Calculated properties

WReMoS3Se3, 2D slab by PBE → formation energy -0.56 eV per atom
In2Sc3AlN6 in Cm, No. 8 by RPBE (remark: doubtful: it includes the strain energy of another functional's geometry) → formation energy -0.83 eV per atom
TaNbWSe6 in Cm, No. 8 by PBE+D3(BJ) → formation energy -0.75 eV per atom
PbSnCl4 in Pmn2_1, No. 31 by optB88-vdW → formation energy -1.35 eV per atom
NaAgAu2F8 in I422 by PBEsol → formation energy -1.44 eV per atom
RuCuAl2 in Cmme, No. 67 by PBEsol → formation energy -0.48 eV per atom
Si2CO2 in I-4m2, No. 119 by revPBE+D3(BJ) → formation energy -1.56 eV per atom
InGa2Sb3 in I-4m2, No. 119 by PET-MAD-S 1.6 (machine-learned potential) → formation energy -0.22 eV per atom
TaZrS4 in P2/m by PBEsol (remark: doubtful: it includes the strain energy of another functional's geometry) → formation energy -1.32 eV per atom
Ta5Sb2As2 in C2/m, No. 12 by PBEsol → formation energy -0.40 eV per atom
TaNbN2 in P-6, No. 174 by r2SCAN → formation energy -1.38 eV per atom
AlIn3C2O2 in P3m1, No. 156 by PBEsol → formation energy -0.24 eV per atom
Al4PAs2Sb in Cm, No. 8 by PBEsol → formation energy -0.36 eV per atom
hexagonal La2O3 in P-3m1 by PBE+D3 (remark: doubtful: it includes the strain energy of another functional's geometry) → formation energy -3.38 eV per atom [lab value: formation enthalpy = -1793.7 kJ/mol (A-type, 298 K)]
yttrium tantalate (YTaO4) in C2/m, No. 12 by r2SCAN (remark: doubtful: it includes the strain energy of another functional's geometry) → formation energy -3.50 eV per atom [lab value: YTaO4 (M' monoclinic, P2/c): formation enthalpy = -2067 kJ/mol (powder, 298 K, oxide melt solution calorimetry with literature oxide enthalpies)]
TaNbP2 in C2, No. 5 by PBEsol → formation energy -1.06 eV per atom
YScNb2O8 in P2, No. 3 by r2SCAN+rVV10 (remark: doubtful: it includes the strain energy of another functional's geometry) → formation energy -3.38 eV per atom
Sr3CaPb12 in Im-3m, No. 229 by PET-OMAD-S (machine-learned potential) → formation energy -0.39 eV per atom
In2PAs in R-3m, No. 166 by PBE (remark: doubtful: it includes the strain energy of another functional's geometry) → formation energy 0.00 eV per atom
InGaAlP3 in P3m1, No. 156 by PET-OMat-S (machine-learned potential) → formation energy -0.40 eV per atom
Co4Cu in Immm, No. 71 by PET-OMat-S (machine-learned potential) → formation energy 0.08 eV per atom
Mg3Cu5 in C222, No. 21 by LDA → formation energy -0.02 eV per atom
α-PbO2-type germanium dioxide by PBE → formation energy -1.53 eV per atom [lab value: GeO2 (amorphous): formation enthalpy = -128.3 kcal/mol (298 K, glass)]
PdSbTe in P213 by PBEsol → formation energy -0.40 eV per atom